{"formula": "Fe₃Co₂Ni", "sg": "P4/mmm", "case": "copper-on-nickel substitution (Cu_Ni), 1 in every 4 substituted", "xc": "MACE-MPA-0 (machine-learned potential)", "substitution energy [eV]": 0.49}
{"formula": "La₃Sn₄", "sg": "P2₁/m", "case": "gallium-on-tin substitution (Ga_Sn) (next to 7 La and 2 Sn), 1 in every 16 substituted", "xc": "r2SCAN+rVV10", "density of states within about 0.4 eV of the Fermi level [states/eV per atom]": 0.491}
{"formula": "NbMoN₂(112̄0) surface", "sg": "P6̄m2", "case": "slab thickness = 4.4 Å", "xc": "PBE", "surface energy [J/m²]": 1.78}
{"formula": "HfTaSe2Te2", "sg": "Pm", "case": "sheet, 1 layer", "xc": "LDA", "remark": "doubtful: it includes the strain energy of another functional's geometry", "formation energy [eV per atom]": -0.73}
{"formula": "Cd3SSe2", "sg": "Imm2", "case": "(010) surface, 12.7 Å film", "xc": "PBE", "electron affinity [eV]": 4.58}
{"formula": "NiIn₄", "sg": "Ccce", "xc": "PBE", "density of states within about 0.2 eV of the Fermi level [states/eV per atom]": 0.495}
{"formula": "Nb₄AlTe₈(001) surface", "sg": "F4̄3m", "case": "slab thickness = 16.9 Å", "xc": "RPBE", "work function [eV]": 4.71}
{"formula": "Sn4S7Se", "sg": "P3m1", "case": "neutral S vacancy (site 2 of 7), 36-atom cell", "xc": "r2SCAN+D3(BJ)", "mean outward shift of the defect site's first shell of neighbours [Å]": 0.064, "largest shift of a host atom [Å]": 0.647}
{"formula": "Cs3HF2", "sg": "Immm", "case": "(001) surface, 6.4 Å film", "xc": "LDA", "electron affinity [eV]": 0.55}
{"formula": "Ni3Sn2", "sg": "Pnma", "case": "(001) surface, 8.2 Å film", "xc": "PBE", "work function [eV]": 4.63}
{"formula": "WMoS₂Se₂", "sg": "Cm", "xc": "vdW-DF", "remark": "doubtful: it includes the strain energy of another functional's geometry", "formation energy [eV per atom]": -0.66}
{"formula": "chalcopyrite CuInSe₂(110) surface", "case": "slab thickness = 6.1 Å", "xc": "PBEsol", "ionization energy [eV]": 5.17, "experiment": "CuInSe2 (I-42d): ionisation energy 5.65 eV (single crystal, (011) face, photoelectron spectroscopy)"}
{"formula": "FeCo₆Pt", "sg": "P4/mmm", "case": "neutral platinum vacancy (V_Pt), 32 atoms per supercell, pure elements as reference", "xc": "SevenNet-0 (machine-learned potential)", "formation energy [eV]": 1.46}
{"formula": "HfMoSi(010) surface", "sg": "Pnma", "case": "slab thickness = 5.2 Å", "xc": "PBEsol", "density of states within about 0.2 eV of the Fermi level [states/eV per atom]": 0.933}
{"formula": "Hf₃S₅Se", "sg": "Cm", "case": "nanosheet, 1-layer", "xc": "rVV10", "ionization energy [eV]": 6.14}
{"formula": "ZrTi₃Si₈", "sg": "Amm2", "case": "neutral silicon vacancy (V_Si) (next to 2 Si, 4 Ti and 2 Zr), 36-site supercell", "xc": "r2SCAN", "density of states within about 0.4 eV of the Fermi level [states/eV per atom]": 0.284}
{"formula": "Ag₂HgSiTe₄(100) surface", "sg": "I4̄2m", "case": "slab thickness = 15.7 Å", "xc": "PBEsol", "electron affinity [eV]": 4.71}
{"formula": "SnCuO₂", "sg": "P4mm", "xc": "PBE+D3(BJ)", "density of states within about 0.2 eV of the Fermi level [states/eV per atom]": 0.436, "mean Fermi velocity [10⁵ m/s]": 3.268}
{"formula": "LaAuO₂(112̄0) surface", "sg": "R3̄m", "case": "slab thickness = 7.8 Å", "xc": "MS2", "ionization energy [eV]": 4.43}
{"formula": "γ-MoC", "xc": "MACE-MPA-0 (machine-learned potential)", "formation energy [eV per atom]": -0.08, "experiment": "formation enthalpy -8.4 kJ/mol (simple hexagonal, 298 K)"}
{"formula": "zinc-blende GaP", "sg": "F-43m", "case": "(110) surface, 3.9 Å film", "xc": "HSE06@PBE", "theoretical band gap [eV]": 2.56, "experiment": "bulk GaP (F-43m): band gap 2.2 eV"}
{"formula": "GeSi₂O₆", "sg": "C2", "case": "bismuth-on-silicon substitution (Bi_Si), 1 in every 8 substituted", "xc": "WC", "net spin moment of the cell [μB]": 1, "largest spin moment on one atom [μB]": 0.331}
{"formula": "Ga₂AlP₃(100) surface", "sg": "I4̄m2", "case": "slab thickness = 7.7 Å", "xc": "PBE+D3", "remark": "doubtful: it includes the strain energy of another functional's geometry", "surface energy [J/m²]": 0.99}
{"formula": "SnPS₃", "sg": "R3̄", "case": "nanosheet, 2 monolayers", "xc": "LDA", "theoretical smallest direct gap [eV]": 1.616}
{"formula": "Nb₂AsP(010) surface", "sg": "Pc", "case": "slab thickness = 14.3 Å", "xc": "PET-OMAD-S (machine-learned potential)", "surface energy [J/m²]": 1.98}
{"formula": "TaNbAl6", "sg": "C2/m", "case": "neutral Al vacancy (next to 8 Al, 3 Nb and 1 Ta), 24-atom cell, from the pure elements", "xc": "PBE", "remark": "doubtful: it includes the strain energy of another functional's geometry", "formation energy [eV]": 2.60}
{"formula": "Cd₃Zn₂S₃Se₂(112̄0) surface", "sg": "R3m", "case": "slab thickness = 8.1 Å", "xc": "PBEsol", "mean distance to the nearest neighbour [Å]": 2.383, "distance between the film's outermost nuclei [Å]": 6.587, "shortest distance between two atoms [Å]": 2.250}
{"formula": "InCl", "sg": "Cmcm", "case": "Cd substituting for In, 12.5% Cd", "xc": "vdW-DF", "net spin moment of the cell [μB]": 1, "largest spin moment on one atom [μB]": 0.571}
{"formula": "Al₄MgZnO₈", "sg": "F4̄3m", "xc": "r2SCANh", "remark": "doubtful: it includes the strain energy of another functional's geometry", "energy of mixing from Al2ZnO4 and Al2MgO4 in the Fd-3m structure [meV/atom]": -1.336}
{"formula": "TlAg3", "sg": "Fm-3m", "xc": "MACE-MPA-0 (machine-learned potential)", "remark": "doubtful: the cell and its end members may not have kept one structure", "energy of mixing from Tl and Ag in the Im-3m structure [meV/atom]": 79.56}
{"formula": "PdNi", "sg": "C2/m", "xc": "PBE", "lattice constant a [Å]": 8.939, "lattice constant b [Å]": 2.708, "lattice constant c [Å]": 4.510, "density [g/cm³]": 10.34, "mean distance to the nearest neighbour [Å]": 2.545, "β of the conventional cell [°]": 103.7}
{"formula": "Cr₄SO₃Br₄", "case": "nanosheet", "xc": "LDA", "remark": "doubtful", "electron affinity [eV]": 5.08}